{"compound": "Zr2TiSiO8", "space_group": "I-4", "method": "DFT-PBEsol", "remark": "doubtful: it includes the strain energy of another functional's geometry", "E_f [eV atom⁻¹]": -3.28}
{"compound": "HfGe", "space_group": "F-43m", "method": "DFT-r2SCAN", "cell volume per atom [A^3/atom]": 27.8}
{"compound": "InGaN2", "space_group": "R-3m", "method": "DFT-r2SCAN", "cell volume per atom [A^3/atom]": 11.0}
{"compound": "ordered Ta0.5Nb0.5O2", "space_group": "Cmmm", "method": "DFT-PBE", "lattice parameter along the a axis [Å]": 7.029, "lattice constant b [Å]": 7.036, "unit-cell edge length c [Å]": 2.913, "ρ_calc [g/cm3]": 7.789, "average nearest-neighbor distance [Å]": 2.031}
{"compound": "Sr2TiRuO6", "space_group": "I4/m", "method": "optB88-vdW", "electronic density of states near the Fermi level (within about 0.2 eV) [states/eV per atom]": 0.331, "spin polarisation of the electronic states near the Fermi level [%]": -44.18, "maximum local spin moment [μB]": 1.161}
{"compound": "AgLiS", "space_group": "Cmcm", "system": "-2% biaxial strain in the (010) plane", "method": "DFT (LDA)", "d_max from Li to its first coordination shell [Å]": 2.404, "strain component in the direction normal to (010) [%]": 1.389}
{"compound": "Li3SbO4", "space_group": "I4/mmm", "method": "SevenNet-0 (machine-learned potential)", "remark": "without LO-TO splitting", "highest phonon wavenumber at q = 0 (without LO–TO splitting) [1/cm]": 649}
{"compound": "Ni3Pt", "space_group": "P-6m2", "experiment": "Ni0.75Pt0.25 (alloy): saturation moment per atom 0.44 μB", "method": "DFT-PBE", "magnetic moment [μ_B/atom]": 0.59}
{"compound": "Al3BN2As2", "space_group": "Pmm2", "method": "DFT (LDA)", "remark": "doubtful: it includes the strain energy of another functional's geometry", "E_f [eV atom⁻¹]": -0.48}
{"compound": "PbSiGe2", "space_group": "P3m1", "method": "LAK", "remark": "doubtful: it includes the strain energy of another functional's geometry", "E_f [eV atom⁻¹]": 0.27}
{"compound": "Ba2FeNbO6", "space_group": "P4/mmm", "system": "P4/mmm order with 33% unlike pairs", "method": "DFT-PBEsol", "remark": "not the ground state", "electronic density of states near the Fermi level (within about 0.4 eV) [states/eV per atom]": 0.225, "spin polarisation of the electronic states near the Fermi level [%]": -40.18, "maximum local spin moment [μB]": 3.299}
{"compound": "ordered Ge0.1Si0.9", "space_group": "I-4", "system": "-2.4% biaxial strain in the (001) plane, other dimensions held", "method": "HSEsol", "calculated Eg [eV]": 0.87}
{"compound": "Er2GdAl2", "space_group": "Pnnm", "method": "PBE+U", "cell volume per atom [A^3/atom]": 25.7}
{"compound": "rocksalt ScN", "space_group": "Fm-3m", "system": "+2% uniaxial strain along [001]", "experiment": "unstrained ScN (Fm-3m): band gap 0.9 eV", "method": "DFT-HSE06", "remark": "doubtful: the step to a band edge, which was taken from another method's bands, may not hold here", "calculated Eg [eV]": 0.94}
{"compound": "ordered PbS0.75Se0.25", "space_group": "R-3m", "system": "-1.6% uniaxial strain along [0001]", "method": "DFT-PBE", "E_strain [meV atom⁻¹]": 1.133, "uniaxial stress (+ tensile, − compressive) [GPa]": -0.802}
{"compound": "Hf4Zr2NbN7", "space_group": "C2/m", "system": "+1.5% uniaxial strain along [001]", "method": "DFT-PBE", "lattice parameter along the a axis [Å]": 14.00, "lattice constant b [Å]": 3.193, "unit-cell edge length c [Å]": 7.961, "ρ_calc [g/cm3]": 10.97, "average nearest-neighbor distance [Å]": 2.236, "shortest bond length from Zr to its first coordination sphere [Å]": 2.265}
{"compound": "Pt6TiSi2", "space_group": "P-6", "system": "-3% biaxial strain in the (0001) plane", "method": "DFT-r2SCAN", "electronic density of states near the Fermi level (within about 0.2 eV) [states/eV per atom]": 0.214, "E_strain [meV atom⁻¹]": 18.13, "average in-plane stress (σxx + σyy)/2 (tensile > 0) [GPa]": -6.453}
{"compound": "SrTiO3", "space_group": "Imma", "system": "-1.6% biaxial strain in the (001) plane", "experiment": "unstrained SrTiO3 (cubic perovskite, Pm-3m): highest zone-centre phonon 546 cm⁻¹ (earlier experimental reports)", "method": "DFT-PBE", "remark": "without LO-TO splitting", "highest phonon wavenumber at q = 0 (without LO–TO splitting) [1/cm]": 811}
{"compound": "CoNi2Cu", "space_group": "R3m", "method": "r2SCAN+rVV10", "electronic density of states near the Fermi level (within about 0.2 eV) [states/eV per atom]": 0.911, "average electron speed at the Fermi level [10⁵ m/s]": 3.382, "spin polarisation of the electronic states near the Fermi level [%]": -68.45, "maximum local spin moment [μB]": 1.892}
{"compound": "GeSi2O6", "space_group": "C2", "method": "DFT-r2SCAN", "cell volume per atom [A^3/atom]": 12.9}
{"compound": "Lu2GaAlO6", "space_group": "Cm", "method": "MACE-MPA-0 (machine-learned potential)", "remark": "without LO-TO splitting", "highest phonon wavenumber at q = 0 (without LO–TO splitting) [1/cm]": 728}
{"compound": "Hf2GeSiO8", "space_group": "I-4m2", "system": "on the lattice of Hf2SnSiO8", "method": "HSEsol", "calculated minimum vertical band gap [eV]": 6.017}
{"compound": "ordered W0.5Mo0.5N", "space_group": "Pmm2", "system": "-1% uniaxial strain along [100]", "method": "DFT (LDA)", "remark": "doubtful: the average over energy may be far from the value at the Fermi level itself, and can even change the other way", "electronic density of states near the Fermi level (within about 0.2 eV) [states/eV per atom]": 0.515}
{"compound": "InPbSi", "space_group": "P63/mmc", "system": "at 1 GPa", "method": "DFT-PBEsol", "cell volume per atom [A^3/atom]": 23.4}